{"compound": "orthorhombic Fe2Mn3Ni2", "space_group": "Imm2, no. 44", "system": "at 15 gigapascals", "method": "DFT (PBEsol)", "remark": "doubtful", "V/N [Å³ per atom]": 9.8}
{"compound": "tetragonal BaGa2PtZn", "space_group": "I-4m2, no. 119", "method": "DFT (PBEsol)", "V/N [Å³ per atom]": 21.3}
{"compound": "tetragonal Pd2Pt5Zn", "space_group": "I4/mmm, no. 139", "system": "(100)-plane biaxial strain: -1.2%", "method": "PET-OMAD-S (machine-learned potential)", "V/N [Å³ per atom]": 14.5}
{"compound": "tetragonal TlSe", "space_group": "I4/mcm", "lab value": "volume 28.02 Å³/atom (diffraction)", "method": "MACE-MPA-0 (machine-learned potential)", "V/N [Å³ per atom]": 31.1}
{"compound": "monoclinic MgPb2S2Se2Sn", "space_group": "Pm, no. 6", "method": "PET-MAD-S 1.6 (machine-learned potential)", "V/N [Å³ per atom]": 25.5}
{"compound": "rhombohedral Co7Ru2Y3", "space_group": "R-3m, no. 166", "method": "DFT (r2SCAN)", "V/N [Å³ per atom]": 15.4}
{"compound": "cubic BeSe4Zn3", "space_group": "P-43m, no. 215", "system": "uniaxial strain ∥ [001]: -3%", "method": "MS-B86bl", "V/N [Å³ per atom]": 21.4}
{"compound": "tetragonal CuHfRhZn", "space_group": "I-4m2, no. 119", "method": "DFT (PBEsol)", "V/N [Å³ per atom]": 14.7}
{"compound": "NbZrSTe3", "space_group": "P3m1", "method": "rev-vdW-DF2", "V/N [Å³ per atom]": 27.0}
{"compound": "hexagonal B2Nb", "method": "DFT (r2SCAN)", "V/N [Å³ per atom]": 9.2}
{"compound": "monoclinic ordered GaTe0.25Se0.75", "space_group": "Cm, no. 8", "system": "uniaxial strain ∥ [010]: +1.6%", "method": "PET-OMat-S+D3(BJ) (machine-learned potential)", "V/N [Å³ per atom]": 26.2}
{"compound": "cubic O3SrTi", "space_group": "Pm-3m, no. 221", "lab value": "volume 11.85 Å³/atom (diffraction)", "method": "rigid-ion Morse (force field)", "V/N [Å³ per atom]": 12.1}
{"compound": "rhombohedral BiKO6Ti2", "space_group": "R3, no. 146", "method": "DFT (PBEsol)", "V/N [Å³ per atom]": 12.2}
{"compound": "rhombohedral F6NiPb", "space_group": "R-3, no. 148", "lab value": "volume 13.71 Å³/atom (diffraction)", "method": "hybrid DFT (HSE06)", "V/N [Å³ per atom]": 14.3}
{"compound": "monoclinic HfSe8Si3", "space_group": "C2/m, no. 12", "method": "SevenNet-l3i5 (machine-learned potential)", "V/N [Å³ per atom]": 22.7}
{"compound": "monoclinic Ca2Co2N3", "space_group": "C2/m, no. 12", "system": "at 5 gigapascals", "method": "PET-OMat-S (machine-learned potential)", "V/N [Å³ per atom]": 12.2}
{"compound": "monoclinic BiNbO6Sr2", "space_group": "C2/m, no. 12", "method": "OFR2", "V/N [Å³ per atom]": 14.6}
{"compound": "lakargiite (CaO3Zr)", "system": "(010)-plane biaxial strain: +2.4%", "lab value": "unstrained CaO3Zr (Pnma): volume 12.87 Å³/atom (diffraction)", "method": "rigid-ion Morse (force field)", "V/N [Å³ per atom]": 13.4}
{"compound": "tetragonal Au2NiSn", "space_group": "P4/mmm, no. 123", "method": "DFT (r2SCAN)", "V/N [Å³ per atom]": 17.4}
{"compound": "CaPdSn2", "space_group": "Cmcm", "system": "at 6 GPa", "method": "DFT (PBEsol)", "V/N [Å³ per atom]": 21.0}
{"compound": "tetragonal Ag3Co3PtRh", "space_group": "P-4m2, no. 115", "method": "DFT (r2SCAN)", "V/N [Å³ per atom]": 14.5}
{"compound": "trigonal ordered In0.625Ga0.375Te", "space_group": "P3m1, no. 156", "method": "rev-vdW-DF2", "V/N [Å³ per atom]": 34.2}
{"compound": "monoclinic C7H4BrNO", "space_group": "P21, no. 4", "lab value": "volume 11.71 Å³/atom (100 K, diffraction)", "method": "r²SCAN+D3(BJ)-ATM", "V/N [Å³ per atom]": 11.6}
{"compound": "tetragonal Ga2MgMnRu4", "space_group": "P4/mmm, no. 123", "system": "at 7.5 gigapascals", "method": "r²SCAN+rVV10", "V/N [Å³ per atom]": 13.1}